Ba2FeWO6 in Fm-3m
functional: HSE
maximum local magnetic moment: 3.51 μ_B
magnetisation μ0M: 0.00 T
min(E_non-FM) − EFM: -15 meV per magnetic atom
observed: Ba2FeWO6 (I4/m): ordered moment = 3.49 μB (for Fe, 10 K, neutron powder diffraction)